Simulation summary

## ordered W₀.₅Mo₀.₅O₃ (space group Pm)
rVV10 results
volume: 12.9 Å³/atom

## Ti₂CO₂ (space group I-4m2)
SevenNet-0+D3(BJ) (machine-learned potential) results
remark: doubtful: it relaxed to a cell whose proportions differ from the given one's by over 8%
volume: 11.3 Å³/atom

## NiAs-type TiAs, -0.8% (0001) biaxial strain
DFT (LDA) results
volume: 16.6 Å³/atom

## Pb₃HfSn₂O₉ (space group Cmmm)
MACE-MPA-0 (machine-learned potential) results
volume: 14.1 Å³/atom

## Zn2SSe (space group R3m), +0.8% uniaxial strain along [0001]
DFT-PBE results
volume: 22.4 Å³/atom

## In2PAs (space group R3m)
WC results
volume: 27.3 Å³/atom

## Na₄SbVAs₄ (space group I222)
PET-MAD-S 1.6 (machine-learned potential) results
volume: 26.8 Å³/atom

## ZrSe2 (space group P42/nmc)
PET-OMAD-S (machine-learned potential) results
volume: 23.3 Å³/atom

## Fe₇NiB₄ (space group Amm2), at p = 2.5 GPa
DFT-PBE results
volume: 8.9 Å³/atom

## KTi2TaO6 (space group P4mm), at 15 GPa
DFT-PBE results
remark: not the ground state
volume: 11.6 Å³/atom

## PtPd2NiSi4 (space group Pm), +0.75% uniaxial strain along [010]
MACE-MPA-0 (machine-learned potential) results
volume: 14.3 Å³/atom

## tetragonal SrZrO₃, uniaxially strained by -1% along [110]
rigid-ion Morse (force field) results
volume: 14.0 Å³/atom
lab value: unstrained SrZrO3 (Pnma): volume 13.79 Å³/atom (diffraction)

## Ti₂NbN₃ (space group Immm)
DFT-PBEsol results
volume: 9.7 Å³/atom

## rock-salt YN (space group Fm-3m)
PET-OMat-S+D3(BJ) (machine-learned potential) results
volume: 14.4 Å³/atom
lab value: volume 14.65 Å³/atom (diffraction)

## MnFe₃Ni₄ (space group I4/mmm), uniaxially strained by +1% along [001]
MACE-MPA-0 (machine-learned potential) results
volume: 11.5 Å³/atom

## Sn2SSe (space group Fd-3m)
DFT-PBE results
volume: 26.3 Å³/atom

## Ga₃Se₂S (space group Cm)
PET-OMAD-S+D3(BJ) (machine-learned potential) results
volume: 22.0 Å³/atom

## SiC (space group P3m1)
EDIP (force field) results
volume: 10.4 Å³/atom
lab value: SiC (27-layer polytype, R3m): volume 10.34 Å³/atom (diffraction)

## face-centered cubic Ti
DFT-PBE results
volume: 17.3 Å³/atom
lab value: Ti (P63/mmc): volume 17.66 Å³/atom (diffraction)

## Ga₄P₃ (space group R-3m)
DFT (LDA) results
volume: 16.7 Å³/atom

## hexagonal GaP
DFT-PBE results
volume: 20.8 Å³/atom
lab value: GaP (F-43m): volume 20.24 Å³/atom (diffraction)

## W2Mo (space group Fmmm)
PET-OMat-S (machine-learned potential) results
volume: 16.0 Å³/atom

## rutile-type ZrO2 (space group P42/mnm)
rigid-ion Morse (force field) results
volume: 12.8 Å³/atom
lab value: ZrO2 (P21/c): volume 11.72 Å³/atom (diffraction)

## CdSn3Se4 (space group P4mm)
rev-vdW-DF2 results
volume: 26.9 Å³/atom

## PbAl₂TiO₆ (space group P4/mmm)
SCAN results
volume: 9.9 Å³/atom

## Zn₂GeSiN₄ (space group Pc), uniaxially strained by +1.2% along [001]
DFT-PBEsol results
volume: 10.9 Å³/atom

## Na₆ZnSn₂ (space group C2/m)
PET-OMat-S (machine-learned potential) results
volume: 29.0 Å³/atom
lab value: volume 28.26 Å³/atom (293 K, diffraction)

## Dy₄Ni₃Bi₈ (space group P-4m2)
DFT-PBE results
volume: 25.7 Å³/atom

## PbSn₄S₅ (space group I4/mmm)
SevenNet-l3i5 (machine-learned potential) results
volume: 25.4 Å³/atom

## ordered Si₀.₅Ge₀.₅ (space group Pmm2), -1.5% (001) biaxial strain
GFN1-xTB (tight binding) results
volume: 22.8 Å³/atom

## Mg₂Mn₉GaO₁₆ (space group R3m)
PBE+U results
volume: 11.4 Å³/atom

## Mn₂CoCuSb₂ (space group R3m)
DFT-PBE results
volume: 17.6 Å³/atom